Calculated properties

Pt7Si4 (platinum silicide) [Imm2], pressure: 4 GPa | PBEsol | lattice constant a: 3.721 Å | lattice constant b: 11.90 Å | lattice constant c: 7.094 Å | density: 15.62 g/cm³ | mean distance to the nearest neighbour: 2.413 Å | shortest distance from Si to its first shell of neighbours: 2.348 Å
Hf2TiS6 (hafnium titanium sulfide) [P-3m1], -0.8% (0001) biaxial strain | PBE+D3(BJ) | lattice constant a: 3.502 Å | lattice constant c: 17.07 Å | density: 5.471 g/cm³ | mean distance to the nearest neighbour: 2.491 Å | shortest distance from Ti to its first shell of neighbours: 2.442 Å | longest distance from Ti to its first shell of neighbours: 2.442 Å
intermetallic La2Zn17 [R-3m], [1-100] axis strained uniaxially by +1.5% | PBE | lattice constant a: 9.225 Å | lattice constant c: 13.30 Å | density: 7.127 g/cm³ | mean distance to the nearest neighbour: 2.669 Å | shortest distance from La to its first shell of neighbours: 3.173 Å | longest distance from La to its first shell of neighbours: 3.513 Å; vs experiment: unstrained La2Zn17 (R-3m): a = 9.132, c = 13.334 Å (diffraction)
BiSb3Se3Te3, 2D sheet | r2SCAN | lattice constant a: 4.186 Å | lattice constant b: 7.251 Å | mean distance to the nearest neighbour: 2.893 Å | height between the outermost atoms: 7.437 Å
KMoS2 (potassium molybdenum sulfide) [P-1], [100] axis strained uniaxially by +1% | PBEsol | lattice constant a: 6.823 Å | lattice constant b: 6.887 Å | lattice constant c: 7.460 Å | density: 4.328 g/cm³ | mean distance to the nearest neighbour: 2.545 Å | shortest distance from S to its first shell of neighbours: 2.359 Å
C3N3Nb2Ti4 [Pm], +0.8% (001) biaxial strain | r2SCAN | lattice constant a: 5.369 Å | lattice constant b: 3.089 Å | lattice constant c: 7.505 Å | density: 6.075 g/cm³ | mean distance to the nearest neighbour: 2.153 Å | shortest distance from C to its first shell of neighbours: 2.125 Å
Ni3In2Sb2 (nickel indium antimonide) [Cm], +1.5% (010) biaxial strain | PBE | lattice constant a: 12.58 Å | lattice constant b: 4.008 Å | lattice constant c: 5.371 Å | density: 8.239 g/cm³ | mean distance to the nearest neighbour: 2.603 Å | shortest distance from Ni to its first shell of neighbours: 2.531 Å
MoP [P-6m2], -1.2% biaxial strain in the (0001) plane | PBEsol | lattice constant a: 3.171 Å | lattice constant c: 3.197 Å | density: 7.572 g/cm³ | mean distance to the nearest neighbour: 2.430 Å | shortest distance from P to its first shell of neighbours: 2.430 Å | longest distance from P to its first shell of neighbours: 2.430 Å; vs experiment: unstrained MoP (hP2, P-6m2): a = 3.23 Å; unstrained MoP (hexagonal, P-6m2): density = 7.34 g/cm³ (298 K)
ScAlN2 (scandium aluminum nitride) [R-3m], +1% (0001) biaxial strain | LDA | lattice constant a: 3.032 Å | lattice constant c: 29.24 Å | density: 4.278 g/cm³ | mean distance to the nearest neighbour: 2.118 Å | shortest distance from N to its first shell of neighbours: 2.074 Å | longest distance from N to its first shell of neighbours: 2.184 Å
TiSi3O8 [R-3m], -0.75% biaxial strain in the (11-20) plane | PBEsol | lattice constant a: 5.361 Å | lattice constant c: 53.48 Å | density: 1.931 g/cm³ | mean distance to the nearest neighbour: 1.626 Å | shortest distance from Si to its first shell of neighbours: 1.603 Å | longest distance from Si to its first shell of neighbours: 1.632 Å
In3GaSe4 [Cm] | PBE+D3(BJ) | lattice constant a: 16.62 Å | lattice constant b: 3.964 Å | lattice constant c: 6.884 Å | density: 5.396 g/cm³ | mean distance to the nearest neighbour: 2.586 Å | β of the conventional cell: 97.93 °
RuTaO4 (ruthenium tantalum oxide) [Cmmm], pressure: 15 GPa | PBEsol | lattice constant a: 6.346 Å | lattice constant b: 6.447 Å | lattice constant c: 3.087 Å | density: 9.098 g/cm³ | mean distance to the nearest neighbour: 1.961 Å | mean distance from the Ru site to its 6 nearest neighbours: 1.968 Å
Cu2V3NbO8 [R-3m] | PBE+U | lattice constant a: 6.098 Å | lattice constant c: 15.11 Å
Eu6Al22Sn [Fm-3m] | PBE+U | lattice constant a: 13.64 Å
spinel Co2O4Si | PBE | lattice constant a: 8.164 Å | density: 5.125 g/cm³ | mean distance to the nearest neighbour: 1.788 Å | shortest distance from Si to its first shell of neighbours: 1.661 Å | longest distance from Si to its first shell of neighbours: 1.661 Å; vs experiment: a = 8.14 Å (γ (spinel), single crystal, X-ray diffraction), density = 5.174 g/cm³ (spinel, from X-ray cell)
Sn2Ge2SeTe3 [Cm], +1.5% uniaxial strain along [001] | r2SCAN | lattice constant a: 14.36 Å | lattice constant b: 4.270 Å | lattice constant c: 7.954 Å | density: 5.903 g/cm³ | mean distance to the nearest neighbour: 2.823 Å | shortest distance from Ge to its first shell of neighbours: 2.808 Å